| Crystal | Symmetry | Case | Method | Remark | Result | experiment |
|---|---|---|---|---|---|---|
| monoclinic B6N5P | Cm | -1% (010) biaxial strain | GFN1-xTB (tight binding) | - | mean electron mass 1.39 electron masses | - |
| LaScAl2O6 | Imm2 | at 1.5 GPa | DFT-PBEsol | - | longest distance from O to its first shell of neighbours 2.136 Å; change in volume -0.738 % | - |
| trigonal SnSi5C6 | P3m1 | - | PET-MAD-S 1.6 (machine-learned potential) | without LO-TO splitting | top optical phonon 932 cm⁻¹ | - |
| rhombohedral Ta2Li16N8O | R-3 | +0.75% (0001) biaxial strain | DFT-PBE | - | mean electron mass 0.80 electron masses | - |
| rhombohedral Al2AsBi | R3m | - | DFT-PBEsol | - | lowest optical phonon at the zone centre (negative if imaginary) 43.69 cm⁻¹ | - |
| CaF2 | Fm-3m | - | DFT (r2SCAN) | - | lowest optical phonon at the zone centre (negative if imaginary) 263.2 cm⁻¹; mean electronic relative permittivity 2.191 | electronic permittivity 2.06 (fluorite, above 10^12 Hz) |
| rhombohedral Al3LuO6 | R3 | (11-20) plane strained biaxially by +2.25%, remaining dimensions unchanged | PBE+D3 | doubtful | hole mass (harmonic mean over directions) 2.499 m_e | - |
| hexagonal boron nitride | P-6m2 | - | DFT (LDA) | - | shear modulus (Hill average) 101.3 GPa; Young's modulus (Hill average) 247.9 GPa; elastic constant C11 943.1 GPa; elastic constant C12 230.4 GPa; elastic constant C13 0.70 GPa | BN (cubic, F-43m): shear modulus 409 GPa; BN (hexagonal, P63/mmc): Young's modulus 85.5 GPa (ceramic, 298 K, hot-pressed, parallel to pressing direction) |
| hexagonal PdCo | P-6m2 | uniaxial [0001] strain of +1.5% | MACE-MPA-0 (machine-learned potential) | - | lowest optical phonon at the zone centre (negative if imaginary) 118.3 cm⁻¹ | - |
| simple cubic elemental antimony | - | - | DFT-PBEsol | - | lattice constant a 3.068 Å; density 7.003 g/cm³; mean distance to the nearest neighbour 3.068 Å; shortest distance from Sb to another atom 3.068 Å | a = 3.16 Å (diffraction); Sb (rhombic): density 6.62 g/cm³ |
| RhCd2 | P4/mmm | +0.8% biaxial strain in the (001) plane | WC | - | density of states within about 0.2 eV of the Fermi level 0.376 states/eV per atom; mean Fermi velocity 7.206 10⁵ m/s; energy relative to the unstrained cell 1.148 meV/atom; mean in-plane stress, positive in tension 1.095 GPa | - |
| Pb2ZrNbO6 | P4/mmm | -1.2% uniaxial strain along [100] | PET-OMAD-S (machine-learned potential) | - | volume 14 Å³ per atom | - |
| tetragonal CuLi2NaO2 | I4mm | - | MACE-MPA-0 (machine-learned potential) | - | shear modulus (Hill average) 28.51 GPa; Young's modulus (Hill average) 73.80 GPa; elastic constant C11 100.4 GPa; elastic constant C12 21.92 GPa; elastic constant C13 44.50 GPa; elastic constant C33 128.2 GPa | - |
| tetragonal Al2LuLaO6 | I-42m | - | AM05 | doubtful: it includes the strain energy of another functional's geometry | energy of formation -3.3 eV per atom | - |
| H2CdO2 | - | two-dimensional structure, isotropic in-plane strain of +1% | HSE06@PBE | - | computed smallest direct gap 3.881 eV | - |
| ordered MnSe0.75Te0.25 | - | two-dimensional structure, uniaxial strain ε_xx = -0.75%, x ∥ shortest lattice vector | WC | - | density of states within about 0.2 eV of the Fermi level 0.459 states/eV per atom; spin polarisation near the Fermi level 43.36 %; largest spin moment on one atom 1.527 μB | - |